| Compound | Space group | System | Theory | Remark | Result | expt. |
|---|---|---|---|---|---|---|
| Ga4Se3S | - | sheet | DFT (PBEsol) | - | lattice parameter a 7.419 Å; cell parameter along the b axis 12.85 Å; average nearest-neighbor distance 2.407 Å; out-of-plane distance between the outermost atoms 4.864 Å; shortest S nearest-neighbour distance 2.362 Å; longest S–neighbour distance in the first coordination sphere 2.362 Å | - |
| CrFeCo2N4 | Cm | -0.5% biaxial strain in the (001) plane | MACE-MPA-0 (machine-learned potential) | - | E(ε) − E(0) 0.235 meV/atom; average in-plane stress (σxx + σyy)/2 (tensile > 0) -0.756 GPa | - |
| otavite (cadmium carbonate) | R3̄c | - | MACE-MPA-0 (machine-learned potential) | - | wavenumber of the lowest-lying optical phonon at the Brillouin zone centre (negative if imaginary) 90.75 cm⁻¹ | - |
| tetragonal PbZrCa₂O₆ | P4/mmm | - | PET-OMat-S (machine-learned potential) | without LO-TO splitting | highest Γ-point phonon frequency 776 cm⁻¹ | - |
| rhombohedral Ta₂CAl | R3̄m | - | r2SCAN meta-GGA | - | density of states within about 0.2 eV of the Fermi energy 0.646 states/eV per atom; mean carrier speed at the Fermi energy 4.220 10⁵ m/s | - |
| K3TaO8 | I-42m | - | DFT (PBEsol) | - | wavenumber of the lowest-lying optical phonon at the Brillouin zone centre (negative if imaginary) 29.91 cm⁻¹; direction-averaged optical dielectric constant 2.759; polarization-averaged long-wavelength refractive index 1.661; optical anisotropy Δn (ne − no) 0.015 | - |
| trigonal SnCdAg₂ | P3m1 | +3% biaxial (101̄0) strain at constant perpendicular cell length | DFT (PBE) | - | density of states within about 0.2 eV of the Fermi energy 0.362 states/eV per atom; mean carrier speed at the Fermi energy 8.937 10⁵ m/s; average in-plane stress (σxx + σyy)/2 (tensile > 0) 2.854 GPa | - |
| orthorhombic VNb₂KO₇ | Pmc2₁ | - | PBE+U | - | lattice parameter a 10.84 Å; cell parameter along the b axis 5.216 Å; unit-cell parameter c 5.381 Å | - |
| trigonal Mo₂SeTe₃ | P3m1 | -3% strain applied along the [0001] axis | HSE06 hybrid DFT | - | calculated Eg (direct) 1.060 eV | - |
| trigonal Al₃P₂As | P3m1 | -2.4% strain applied along the [0001] axis | GFN1-xTB (tight binding) | - | volume 21.2 Å^3/atom | - |
| rutile titania | P4₂/mnm | -1.2% (100) biaxial strain | PET-OMAD-S (machine-learned potential) | - | E(ε) − E(0) 2.817 meV/atom; average in-plane stress (σxx + σyy)/2 (tensile > 0) -3.901 GPa | - |
| tetragonal SnMg₂SiN₄ | I4̄ | - | PET-OMat-S+D3(BJ) (machine-learned potential) | - | bulk elastic modulus 149 GPa | - |
| tetragonal MoW₃O₁₂ | P4/mmm | -1% strain applied along the [100] axis | DFT (PBEsol) | - | unit-cell parameter c 3.807 Å; calculated density 6.387 g/cm^3; average nearest-neighbor distance 1.891 Å; shortest Mo nearest-neighbour distance 1.875 Å; longest Mo–neighbour distance in the first coordination sphere 1.903 Å; avg. transverse strain εT 0.074 % | - |
| monoclinic NbTaY₂O₈ | C2 | +0.75% (010) biaxial strain | DFT (PBE) | - | volume 12.6 Å^3/atom | - |
| tetragonal yttrium niobate | I4̄m2 | - | HSE06@PBE | - | calculated Eg (direct) 4.324 eV | YNbO4 (C2/c): band gap = 4.4 eV (transmittance) |
| rhombohedral antimony sulfide | R3̄m | - | DFT-LDA | - | shear modulus (VRH average) 32.12 GPa; E_Hill 79.05 GPa; c11 114.8 GPa; c12 32.99 GPa; c13 29.05 GPa; c33 55.93 GPa | - |
| tetragonal InCd₂AsO₂ | I4/mmm | - | DFT (PBEsol) | - | calculated density 7.031 g/cm^3; average nearest-neighbor distance 2.333 Å; lattice parameter a 4.249 Å; unit-cell parameter c 11.68 Å; average distance from the As site to its 4 nearest neighbors 3.005 Å | - |
| hexagonal boron nitride | - | - | GW (G₀W₀@PBE) | - | calculated band gap 5.11 eV | band gap = 5.97 eV (hexagonal, bulk) |
| Mg2HfZrSi2 | P-3m1 | - | DFT (PBE) | - | lattice parameter a 4.483 Å; unit-cell parameter c 6.215 Å; calculated density 5.750 g/cm^3; average nearest-neighbor distance 2.727 Å | - |
| monoclinic GaInCu₂O₄ | P2/m | -3% strain applied along the [100] axis | DFT-LDA | doubtful | directionally averaged hole effective mass (harmonic mean) 1.057 m_e | - |
| tetragonal Fe₂BaP₂ | I4/mmm | - | r2SCAN meta-GGA | - | density of states within about 0.2 eV of the Fermi energy 0.492 states/eV per atom | - |
| monoclinic PtTiSi₂ | P2₁/m | +2.25% (001) biaxial strain | r2SCAN meta-GGA | - | density of states within about 0.2 eV of the Fermi energy 0.322 states/eV per atom | - |
| Pt5InP | P4/mmm | - | LAK | - | density of states within about 0.2 eV of the Fermi energy 0.184 states/eV per atom | - |
| monoclinic CrAg₂O₂F | C2/m | - | PBE+U | - | max. atomic spin moment ms 2.980 μ_B | - |
| Ag2PdH4 | I4/mmm | - | DFT-LDA | - | wavenumber of the lowest-lying optical phonon at the Brillouin zone centre (negative if imaginary) -341.0 cm⁻¹ | - |
| SnGeTe₂ | - | atomically thin sheet, +4% equibiaxial in-plane strain | GLLB-SC | - | CBM effective mass 0.30 m_e | - |
| monoclinic lanthanum lutetium oxide | C2/m | - | DFT (PBEsol) | - | formation energy per atom -3.51 eV/atom | - |
| rhombohedral GeSi₄ | R3̄m | -0.75% strain applied along the [11̄00] axis | Tersoff (force field) | - | volume 20.4 Å^3/atom | - |
| monoclinic NiPdGe₂ | P2₁/c | +3% (001) biaxial strain | DFT (PBE) | - | longest Ni–neighbour distance in the first coordination sphere 3.021 Å; out-of-plane strain ε⊥ for the (001) orientation -3.665 % | - |
| rhombohedral Fe₂LaSbO₆ | R32 | - | SevenNet-0 (machine-learned potential) | not the ground state | volume 12.2 Å^3/atom | - |
| orthorhombic Ga₂AlN₃ | Imm2 | - | revPBE | - | calculated band gap 2.59 eV | Ga2AlN3 (alloy, P63mc): band gap = 4.09 eV (film, photoluminescence peak) |
| rhombohedral CrTiCSi | R3m | - | PET-OMat-S (machine-learned potential) | - | shear modulus (VRH average) 31.23 GPa; E_Hill 87.98 GPa; c11 239.4 GPa; c12 108.1 GPa; c13 121.7 GPa; c33 269.1 GPa | - |